r2SCAN0 gives a Ta-for-La substitution (Ta<sub>La</sub>) in t-lanthanum orthovanadate (substitution level 1/6) (remark: doubtful) a calculated largest energy gap near the Fermi level of 3.530 eV. Experimentally, LaVO4 (P21/c) has an optical gap of 3.4 eV (roughly, from a Tauc plot that assumes an indirect gap, at room temperature, by diffuse reflectance, on a polycrystal).
DFT (PBEsol) predicts that the neutral Pd vacancy (V<sub>Pd</sub>) (site 1 of 3) in Pd<sub>5</sub>Sn intermetallic in Cmmm, No. 65 (Pd-rich environment, 36 atoms per supercell) has a formation energy E<sub>f</sub> of 0.92 eV.
WC predicts that a neutral B interstitial in LaAg5 in F-43m (24-atom cell) has a mean density of states in a window of roughly ±0.4 eV centred on E<sub>F</sub> of 0.469 states/eV per atom.
B3LYP gives a P-for-N substitution (P<sub>N</sub>) in Y<sub>2</sub>CN<sub>2</sub>O<sub>2</sub> in P-3m1, No. 164 (substitution level 1/18) a calculated largest energy gap near the Fermi level of 5.056 eV and a calculated energy separation between the highest filled and lowest empty states of 5.056 eV.
DFT (PBEsol) gives the (0001) surface plane of elemental iron in R-3m, No. 166 (7.7 Å thick) a magnetization M of 0.46 Bohr magnetons per atom.
TASK gives vanadium(II) sulfide in P-6m2, No. 187 a mean density of states in a window of roughly ±0.4 eV centred on E<sub>F</sub> of 0.662 states/eV per atom.
HSE06 hybrid DFT gives MgBeCd<sub>2</sub>Te<sub>4</sub> (magnesium beryllium cadmium telluride) in Cm, No. 8 a smallest interatomic separation of 2.440 Å.
HSE06 hybrid DFT gives ordered Mg<sub>0.75</sub>Zn<sub>0.25</sub>O in Imm2, No. 44 a calculated largest energy gap near the Fermi level of 4.220 eV and a calculated energy separation between the highest filled and lowest empty states of 4.220 eV.
GAM predicts that a S-for-O substitution (S<sub>O</sub>) in cubic antiperovskite Ba<sub>3</sub>SnO (substitution level 1/8) has an energy of substitution of 1.59 eV.
DFT (PBEsol) gives a neutral Co-on-Ru antisite defect (Co<sub>Ru</sub>) in RuIrCo intermetallic in I4mm, No. 107 (27-atom supercell, referenced to the pure elements) a formation energy E<sub>f</sub> of 0.18 eV.
r2SCAN+SOC predicts that PdAuAgSn<sub>2</sub> intermetallic in P3m1, No. 156 has a mean density of states in a window of roughly ±0.4 eV centred on E<sub>F</sub> of 0.319 states/eV per atom.
r2SCAN+SOC gives the (11-20) surface of SrAuP in P-6m2 (8.6 Å film) (remark: doubtful: it includes the strain energy of another functional's geometry) a surface energy γ of 0.87 J/m^2.
DFT (PBEsol) predicts that Li substituting for Pd in Co2PdNi2 in R3m (14.3% Li) has a mean density of states in a window of roughly ±0.4 eV centred on E<sub>F</sub> of 1.175 states/eV per atom, a spin polarisation near the Fermi level of -66.08 %, a net spin magnetic moment per cell of 34.76 Bohr magnetons and a largest on-site spin moment of 1.792 Bohr magnetons.
DFT (PBEsol) predicts that a vanadium-for-Nb substitution (site 3 of 6) in Nb<sub>14</sub>WPt intermetallic in Cmmm, No. 65 (substitution level 1/28) has an energy of substitution of 0.30 eV.
r2SCAN+D3(BJ)-ATM gives the (0 1 0) surface plane of ordered InP<sub>0.5</sub>As<sub>0.5</sub> in Cm, No. 8 (4.2 Å thick) (remark: doubtful: it includes the strain energy of another functional's geometry) a surface energy γ of 0.61 J/m^2.
HSE12 predicts that a (100) surface slab of platinum monoboride (thickness ≈ 8 Å) has a workfunction of 5.06 eV.
DFT (PBEsol) predicts that a Zr-for-Sc substitution (Zr<sub>Sc</sub>) in YSc<sub>2</sub>N<sub>3</sub> (yttrium scandium nitride) in P-3m1, No. 164 (substitution level 1/8) has an energy of substitution of -0.54 eV.
HSE06 hybrid DFT predicts that Ge4SSe2Te in Pm has a calculated smallest valence-to-conduction band gap at the same k-point of 1.317 eV.
PET-OMat-S (machine-learned potential) gives Y<sub>3</sub>Fe<sub>4</sub>Ga<sub>4</sub> intermetallic in I-43m, No. 217 a ΔE<sub>f</sub> of -0.34 eV atom⁻¹.
HSE06 hybrid DFT gives the (1 1 0) surface plane of V<sub>2</sub>MoPd intermetallic in P4/mmm, No. 123 (6.5 Å thick) a calculated bandgap of 0.00 eV.
TM predicts that a neutral Zr vacancy (next to 3 Mg, 12 Ni and 1 Zr) in MgZr3Ni8 in Cm (36-atom cell) has a mean density of states in a window of roughly ±0.4 eV centred on E<sub>F</sub> of 0.824 states/eV per atom.
HISS predicts that the (1 0 0) surface plane of EuGa<sub>4</sub> intermetallic in I4/mmm, No. 139 (6.5 Å thick) has a largest on-site spin moment of 7.032 Bohr magnetons.
r2SCAN+D3(BJ) gives a sheet of Mo2SSeTe2 in Cm (4 layers) a CBM effective mass of 0.67 m0.
HSE06 hybrid DFT predicts that the (11-20) surface plane of Sc<sub>2</sub>BiS (scandium bismuth sulfide) in R-3m, No. 166 (7.6 Å thick) has a workfunction of 3.75 eV.